Computed values

compound & space group & case & functional & remark & result & expt. \\
\hline
NbMo & Cmmm & (100) surface, 8.0 Å film & AM05 & - & N(E) within ~0.2 eV of EF 1.062 states/eV per atom & - \\
K4ZnP2 (potassium zinc phosphide) & R-3m & - & DFT (PBEsol) & - & mean atomic volume 33 Å³ per atom & volume 34.53 Å³/atom (diffraction) \\
NiAs-type NiBi & P63/mmc & (10-10) slab, 14.2 Å thick film & DFT (PBEsol) & - & work function Φ 4.2 eV & - \\
InAlPSb & R3m & - & HSE06@PBE & - & computed minimum direct band gap 0.728 eV & - \\
beta-Si3N4 & P63/m & (0001) surface, 5.8 Å film & RPBE & doubtful: it includes the strain energy of another functional's geometry & γ_surf 2.4 J/m2 & Si3N4 (phase not stated): mean surface energy 1.8 J/m² (clean powder) \\
ZrTaN2 (zirconium tantalum nitride) & C2/m & (010) slab, 6.1 Å thick film & r2SCAN meta-GGA & - & N(E) within ~0.2 eV of EF 0.438 states/eV per atom & - \\
SnSb2Se2Te2 & R3m & freestanding sheet, number of layers: 1 & DFT (PBEsol) & - & computed minimum direct band gap 0.421 eV & - \\
Mg3ZnS4 (magnesium zinc sulfide) & R-3m & (11-20) slab, 9.1 Å thick film & DFT (PBEsol) & - & mean nearest-neighbor separation 2.422 Å; vertical distance between the film's topmost and bottommost nuclei 7.808 Å; separation of the closest pair of atoms 2.277 Å & - \\
HfMoN2 (hafnium molybdenum nitride) & P3 & neutral Mo-on-Hf antisite (Mo_Hf) (6-fold site), supercell size: 36 atoms & r2SCAN meta-GGA & - & N(E) within ~0.4 eV of EF 0.289 states/eV per atom & - \\
Pt-Cu-Al compound PtCuAl4 & R-3m & - & r2SCAN meta-GGA & - & lattice constant a 4.112 Å; c-axis length 20.25 Å & - \\
1T-HfSe2 & P-3m1 & - & PET-OMat-S+D3(BJ) (machine-learned potential) & - & mean atomic volume 24 Å³ per atom & - \\
Zn3PbSi2Cl18 & - & freestanding sheet & DFT-LDA & - & orientationally averaged effective hole mass (harmonic average) 1.830 m_0 & - \\
Sb2S3 & R-3m & freestanding sheet, number of layers: 1 & HSE06@PBE & - & computed band gap Eg 1.2 eV & bulk Sb2S3 (orthorhombic): band gap 1.7 eV (0 K, approximate) \\
Pd-Cd compound PdCd3 & Pm-3m & - & DFT (PBE) & - & N(E) within ~0.4 eV of EF 0.319 states/eV per atom & - \\
InTe & I4/mcm & (101) surface, 10.8 Å film & DFT (PBEsol) & - & γ_surf 0.4 J/m2 & - \\
Tl2BiAsCl8 & Immm & - & AM05 & - & E_f -0.9 eV atom⁻¹ & - \\
AgP2BiSe6 & R-3 & freestanding sheet, 3-layer-thick film & PET-OMat-S+D3(BJ) (machine-learned potential) & - & cleavage energy Ecl 0.4 J/m2 & - \\
Ti3NbAl2C2 & P3m1 & B substituting for C (next to 6 Ti), 1 in 8 & PET-OMAD-S (machine-learned potential) & - & substitution energy 1.6 eV & - \\
MgZnHF3 & Cmcm & (110) slab, 4.5 Å thick film & DFT (PBE) & - & electron affinity (EA) 1.6 eV & - \\
SnSi4C3Ge2 & P3m1 & (11-20) surface, 3.5 Å film & PBE+D3(BJ) & - & electron affinity (EA) 4.2 eV & - \\
Zr-Au-Pb compound Zr3Au4Pb2 & P-62m & - & optB88-vdW & - & N(E) within ~0.4 eV of EF 0.522 states/eV per atom & - \\
matlockite-type BaFCl & P4/nmm & S substituting for Cl, 1 in 8 & DFT (PBEsol) & - & lattice constant a 4.366 Å; c-axis length 7.231 Å; average distance from the dopant site to its 9 nearest neighbors 3.264 Å; relative change in volume per atom 0.467 % & - \\
CsLiBr2 (cesium lithium bromide) & P4/nmm & - & HSE06@PBE & - & computed band gap Eg 5.2 eV & - \\
Na2TaNbO6 (sodium tantalum niobium oxide) & P4/m & - & GW (G0W0@PBE) & - & computed band gap Eg 3.1 eV & - \\
In5GaAl3Sb3As6 & P31m & - & PBE+D3(BJ) & doubtful: it includes the strain energy of another functional's geometry & mixing energy relative to Ga2AlSbAs2 and In2AlSbAs2 in the P3m1 structure -4.199 meV per atom & - \\
RhPt & R-3m & - & DFT (PBE) & - & N(E) within ~0.4 eV of EF 1.520 states/eV per atom & - \\
Cd3SeTe2 & P31m & As substituting for Te (site 1 of 2), 25% As & DFT-LDA & - & computed max. energy gap near EF 0.247 eV; computed energy gap between occupied and unoccupied states 0.000 eV & - \\
CoPd5I2 (cobalt palladium iodide) & I4/mmm & freestanding sheet, number of layers: 1 & DFT-LDA & - & N(E) within ~0.2 eV of EF 1.482 states/eV per atom; spin polarization ratio near the Fermi energy -62.26 %; largest local magnetic moment (spin contribution) 2.290 μB & - \\
MnP (manganese phosphide) & Pnma & - & DFT (PBEsol) & - & N(E) within ~0.2 eV of EF 0.612 states/eV per atom; spin polarization ratio near the Fermi energy -26.26 %; largest local magnetic moment (spin contribution) 1.308 μB & ordered moment 1.3 μB (for Mn) \\
CoPtGeSi & Pmn21 & (100) slab, 5.2 Å thick film & DFT (PBE) & doubtful: it includes the strain energy of another functional's geometry & γ_surf 1.6 J/m2 & - \\
Sc2AlN3 (scandium aluminum nitride) & P-3m1 & neutral vacancy on the Al sublattice (V_Al), supercell size: 48 atoms & DFT (PBE) & - & average outward relaxation of the first-neighbor shell around the defect 0.117 Å; greatest distance moved by any host atom 0.121 Å & - \\
SnSi2CGe2 & Imm2 & (100) slab, 5.8 Å thick film & DFT (PBE) & - & work function Φ 4.7 eV & - \\